* BiSnSbSe4 (R3m), +2% uniaxial strain along [0001]: r²SCAN lattice constant a 4.069 Å, lattice constant c 40.35 Å, density 6.591 g/cm³, mean distance to the nearest neighbour 2.830 Å, shortest distance from Se to its first shell of neighbours 2.788 Å, longest distance from Se to its first shell of neighbours 3.577 Å
* HgCaGeSb2 (P-6m2), -0.8% biaxial strain in the (0001) plane: r²SCAN lattice constant a 4.511 Å, lattice constant c 17.36 Å, density 6.042 g/cm³, mean distance to the nearest neighbour 2.820 Å, shortest distance from Hg to its first shell of neighbours 2.786 Å, longest distance from Hg to its first shell of neighbours 2.837 Å
* SnRuSr2O6 (P4/mmm), at 5 GPa: r²SCAN lattice constant a 5.632 Å, lattice constant c 3.952 Å, density 6.503 g/cm³, mean distance to the nearest neighbour 2.139 Å
* Co8Mn3Er3B4 (P6/mmm): PBE lattice constant a 5.048 Å, lattice constant c 9.817 Å
* Ti2CSn MAX phase: r²SCAN lattice constant a 3.169 Å, lattice constant c 13.73 Å, density 6.300 g/cm³, mean distance to the nearest neighbour 2.345 Å [experiment: a = 3.164, c = 13.69 Å (211 MAX phase, hexagonal, powder, 300 K, synchrotron XRD), density = 6.4 g/cm³ (theoretical density from lattice parameters)]
* VTa3O10 (Amm2): PBE lattice constant a 7.077 Å, lattice constant b 7.107 Å, lattice constant c 9.347 Å, density 5.325 g/cm³, mean distance to the nearest neighbour 1.831 Å, shortest distance from V to its first shell of neighbours 1.737 Å
* KFeSe2 (C2/c), +1.5% biaxial strain in the (001) plane: PBEsol lattice constant a 7.223 Å, lattice constant b 11.69 Å, lattice constant c 5.401 Å, density 3.992 g/cm³, mean distance to the nearest neighbour 2.567 Å, shortest distance from Se to its first shell of neighbours 2.310 Å
* Si5C3 (Cm): r²SCAN lattice constant a 10.72 Å, lattice constant b 3.222 Å, lattice constant c 5.938 Å, density 2.891 g/cm³, mean distance to the nearest neighbour 1.862 Å, β of the conventional cell 98.99 °
* Zn2AuMn3 (Cmmm), -1.6% uniaxial strain along [001]: PBEsol lattice constant a 3.878 Å, lattice constant b 11.67 Å, lattice constant c 3.670 Å, density 9.850 g/cm³, mean distance to the nearest neighbour 2.641 Å, shortest distance from Au to its first shell of neighbours 2.670 Å
* MnRhSi (Pnma): PBE lattice constant a 5.977 Å, lattice constant b 3.814 Å, lattice constant c 7.247 Å
* ZnMgAsCl (P3m1), at 4.5 GPa: r²SCAN lattice constant a 4.520 Å, lattice constant c 4.898 Å, density 3.834 g/cm³, mean distance to the nearest neighbour 2.449 Å, shortest distance from Zn to its first shell of neighbours 2.449 Å, longest distance from Zn to its first shell of neighbours 2.449 Å
* Ta2Ni3Ge (P63/mmc): PBE lattice constant a 4.896 Å, lattice constant c 7.759 Å
* IrNi3Ge2Si2 (I4mm), -1% uniaxial strain along [110]: PBE lattice constant a 4.630 Å, lattice constant c 9.814 Å, density 8.997 g/cm³, mean distance to the nearest neighbour 2.431 Å, shortest distance from Si to its first shell of neighbours 2.444 Å, longest distance from Si to its first shell of neighbours 2.466 Å
* Ba2H6CoO6 (P2_1/c), +2.4% biaxial strain in the (010) plane: PBE lattice constant a 6.117 Å, lattice constant b 6.359 Å, lattice constant c 10.54 Å, density 4.267 g/cm³, mean distance to the nearest neighbour 1.274 Å, shortest distance from Co to its first shell of neighbours 2.028 Å [experiment: Ba2H6CoO6 (P21/c): a = 6.085 Å (298 K, diffraction, on the paper's own axes)]
* InAl2As2Sb (Imm2), -0.8% uniaxial strain along [010]: PBEsol lattice constant a 4.202 Å, lattice constant b 12.57 Å, lattice constant c 5.963 Å, density 4.642 g/cm³, mean distance to the nearest neighbour 2.518 Å, shortest distance from As to its first shell of neighbours 2.458 Å
* Sn2Li7 (Cmmm), +0.5% uniaxial strain along [010]: r²SCAN lattice constant a 9.741 Å, lattice constant b 13.83 Å, lattice constant c 4.698 Å, density 3.001 g/cm³, mean distance to the nearest neighbour 2.733 Å, shortest distance from Sn to its first shell of neighbours 2.818 Å [experiment: Sn2Li7 (Cmmm): a = 9.8, b = 13.8, c = 4.75 Å (diffraction, on the paper's own axes); unstrained Sn2Li7 (orthorhombic, Cmmm): density = 2.96 g/cm³ (from lattice constants)]